Computed values

- Co4 Fe5 Ni1 (Cmmm, #65): PBEsol volume 11.0 Å³ per atom
- ordered In₀.₅Al₀.₅P (R3m, #160), +2% biaxial strain in the (0001) plane: GFN1-xTB (tight binding) volume 24.6 Å³ per atom
- Al2 Gd1 O6 Yb1 (P3̄m1, #164): PBEsol volume 11.6 Å³ per atom
- Zn8S7Se (P3m1), -0.75% biaxial strain in the (0001) plane: PBE volume 20.3 Å³ per atom
- Ga2AlAs3 (I-4m2): LDA volume 22.3 Å³ per atom
- La2 Ni1 O6 Ti1 (Fm3̄m, #225): r2SCAN volume 11.9 Å³ per atom
- Ca3 Pb1 Se4 (Pmmm, #47): MACE-MPA-0 (machine-learned potential) volume 27.7 Å³ per atom
- ceria (CeO₂): PBE volume 13.6 Å³ per atom [measured: volume = 13.20 Å³/atom (diffraction)]